First-principles data

r2SCAN+rVV10 run on titanium zirconium vanadium telluride (TiZrVTe₆) (space group Cm) finished: min. Zr–1NN distance = 2.846 Å, longest Zr–neighbour distance in the first coordination sphere = 2.915 Å
SCAN+rVV10 run on Li₂HgSiSe₄ (space group Aem2) (remark: doubtful: it includes the strain energy of another functional's geometry) finished: total-energy difference E − E(ordered I4̄2m) = 6.143 meV per atom
rev-vdW-DF2 run on α-SnSe finished: cell volume per atom = 27.4 Å³ per atom; vs lab value: SnSe (Fm-3m): volume 27.27 Å³/atom (diffraction)
DFT-HSE06 run on Tl₃TeO₃F₃ (space group R3) finished: cell volume per atom = 20.2 Å³ per atom
PET-OMat-S (machine-learned potential) run on Zr (space group Fm3̄m) finished: Hill-averaged shear modulus GH = 26.66 GPa, E_VRH = 72.28 GPa, elastic stiffness c11 = 123.0 GPa, elastic stiffness c12 = 52.14 GPa, elastic stiffness c13 = 73.27 GPa, elastic stiffness c33 = 106.2 GPa; vs lab value: Zr (P63/mmc): Young's modulus 94.5 GPa; Zr (hcp, P63/mmc): shear modulus 34.5 GPa
SOGGA run on InAl₅As₄Bi₂ (space group P3m1) (remark: without LO-TO splitting) finished: highest Γ-point phonon frequency = 345 1/cm
DFT-PBEsol run on tantalum tungsten boride (Ta₃WB₄) (space group Cm), atomic ordering with Cm symmetry finished: cell volume per atom = 10.9 Å³ per atom
N12 run on HfZr₄C₄O (space group I4/mmm) finished: formation enthalpy = -1.21 eV/atom
TM run on Ti₆Si₂BC (space group C2/m), (001) biaxial strain, ε = +2% finished: calculated VBM–CBM gap = 0.00 eV
CHGNet 0.3.0 (machine-learned potential) run on Ni-Ag-In compound Ni₃Ag₂In (space group C2), 20 GPa finished: cell volume per atom = 13.2 Å³ per atom
DFT (LDA) run on C₁₆H₈Br₈GaS₄Se₈ (space group C2/c), uniaxially strained by +0.5% along [001] finished: DOS near EF (about ±0.4 eV) = 0.072 states/eV per atom
r2SCAN-L run on CdI2-type SiS₂, 4 GPa finished: CBM effective mass = 0.37 m₀